DFT results

CdSb (cadmium monoantimonide) (Fm3̄m, No. 225) | LDA | V/N 24.9 Å³ per atom [measured: CdSb (Pbca): volume = 28.46 Å³/atom (diffraction)]
Bi₂In₃Ag₃ (Pmm2, No. 25), pressure: 4 GPa | PET-OMat-S (machine-learned potential) | V/N 23.4 Å³ per atom